| formula | symmetry | case | method | remark | mean atomic volume [Å³/atom] | observed |
|---|---|---|---|---|---|---|
| Ba2SO | Pmma | - | N12 | - | 25.4 | - |
| ZrTa5Si4 (zirconium tantalum silicide) | #83 | - | optPBE-vdW | - | 16.4 | - |
| TiNbCo5Pt intermetallic | #25 | - | vdW-DF-cx | - | 12.0 | - |
| GaGeTe3 | #11 | - | DFT-PBEsol | - | 28.2 | - |
| TiK2FCl4 | #123 | - | SevenNet-0 (machine-learned potential) | - | 27.5 | - |
| Fe9Al8In4 intermetallic | #1 | +2.25% biaxial strain in the (100) plane | DFT-r2SCAN | doubtful | 15.3 | - |
| Sr4GaSi3 (strontium gallium silicide) | #25 | -1% uniaxial strain along [001] | PET-MAD-S 1.6 (machine-learned potential) | - | 28.4 | - |
| TiNbRu2Co2 intermetallic | #44 | - | PET-OMat-S (machine-learned potential) | - | 14.0 | - |
| SmAg2Zn intermetallic | #166 | - | DFT-PBEsol | - | 21.5 | - |
| NaPrRuH6 (sodium praseodymium ruthenium hydride) | #129 | - | DFT-PBEsol | - | 10.6 | - |
| TaGe2 (tantalum digermanide) | #62 | - | DFT-r2SCAN | - | 16.8 | TaGe2 (P6222): volume 15.79 Å³/atom (diffraction) |
| BaFeRhO6 (barium iron rhodium oxide) | #149 | - | DFT-PBEsol | doubtful | 13.7 | - |
| Ti2WS2Se4 | #156 | - | rev-vdW-DF2 | - | 21.0 | - |
| NiCu5 intermetallic | #65 | - | HISS | - | 11.6 | - |
| IrFeLaAsP | #21 | - | DFT-r2SCAN | - | 17.9 | - |
| BaGeF | R-3m | - | DFT-PBEsol | - | 23.5 | - |
| SnBiSe3 (tin bismuth selenide) | #148 | -1.6% biaxial strain in the (0001) plane | vdW-DF2 | - | 32.9 | - |
| indium vanadate-V | - | +2.4% biaxial strain in the (001) plane | DFT-PBEsol | - | 11.3 | unstrained InVO4 (Cmcm): volume 13.53 Å³/atom (diffraction) |
| CuGdOSe | #129 | - | DFT-r2SCAN | - | 16.7 | - |
| Ta3W2Ru3 intermetallic | #44 | - | DFT-PBEsol | - | 15.6 | - |
| Ta2Ti2SSe7 | #156 | - | rev-vdW-DF2 | - | 21.3 | - |
| Al3B4N7 | R3m | - | DFT-r2SCAN | - | 7.9 | - |
| FeRh2Ag intermetallic | #123 | - | SevenNet-0 (machine-learned potential) | not the ground state; doubtful: it relaxed to a cell whose proportions differ from the given one's by over 8% | 15.1 | - |
| ordered Zr0.75Ti0.25As | #156 | at 2.5 GPa | PET-OMAD-S (machine-learned potential) | - | 18.7 | - |
| Co2Cu intermetallic | #10 | - | MACE-MPA-0 (machine-learned potential) | - | 11.3 | - |
| C6H12N2PdS4 | #2 | at 3 GPa | r2SCAN+D3(BJ) | - | 9.5 | - |
| Rh5Cu2 intermetallic | #71 | - | DFT-HSE06 | - | 13.1 | - |
| Nb6C5N | P-31m | -1% biaxial strain in the (0001) plane | DFT-r2SCAN | - | 11.0 | - |
| TaCu2 intermetallic | #227 | +0.8% biaxial strain in the (110) plane | MACE-MPA-0 (machine-learned potential) | - | 13.8 | - |
| W5RuNi2 | P-4m2 | - | r2SCAN+rVV10 | - | 14.2 | - |
| HfZr3Ti3Sn intermetallic | #156 | - | DFT-r2SCAN | - | 20.6 | - |
| Li2WS4 | I-42m | - | DFT (LDA) | - | 22.2 | - |